Calculated properties

Formula, Space group, Case, Functional, Remark, Calculated smallest direct gap [eV], experiment
TaO2F, P42/mmc, -, HSE06@PBE, -, 4.351, "TaO2F (perovskite-type with empty A site, Pm-3m): band gap 4.1 eV (powder, diffuse reflectance)"
tetragonal Se2TeY2, "I-4m2, #119", -, PBE0@PBE, -, 2.283, -
vacancy-ordered double perovskite Cl6Cs2Sn, -, +0.75% biaxial strain in the (001) plane, HSE06@PBE, -, 4.026, unstrained Cl6Cs2Sn (Fm-3m): optical gap 4.66 eV (diffuse reflectance)
monoclinic AlGaN6Sc4, "C2/m, #12", -, LDA (VWN), -, 1.439, -
tetragonal NNb, "I41md, #109", -, HSEsol, -, 1.145, -
AsIn, -, -, HSE06, -, 0.367, band gap 0.36 eV
rhombohedral Br2GeLa2, "R-3m, #166", on the lattice of La2GeI2, HSE06, -, 0.885, -
2H-MoTe2, P63/mmc, at 1 GPa, HSEsol, -, 1.499, MoTe2 (P63/mmc) at ambient pressure: smallest direct gap 1.03 eV (room-temperature photoluminescence)
double perovskite Br6Cs2CuIn, -, -, HSE06+D3(BJ), -, 0.395, -
orthorhombic Li3PS2Se2, "Fmm2, #42", -3% uniaxial strain along [001], rSCAN, -, 1.988, -
tetragonal HfO6Ti2, "I4/mmm, #139", -, revPBE, -, 1.375, -
layered LiCoO2, R-3m, +1% uniaxial strain along [0001], r2SCAN, -, 1.868, -
vacancy-ordered double perovskite Cs2I6Pt, -, "+2.4% biaxial strain in the (001) plane, other dimensions held", r2SCAN, -, 0.852, "unstrained Cs2I6Pt (Fm-3m): band gap 1.3 eV (powder, experimental gap)"
Al6PAs5, Pm, "-4.5% biaxial strain in the (001) plane, other dimensions held", HSE06@PBE, -, 1.684, -
rhombohedral AgLaSeTe, "R3m, #160", at 4 GPa, PBE+D3(BJ), "doubtful: the cells may differ in a second way, such as a distortion that only some of them made, so their differences needn't come from the stated change", 1.337, -
trigonal N2SZr2, "P-3m1, #164", -2.4% biaxial strain in the (11-20) plane, HSE06@PBE, -, 2.773, -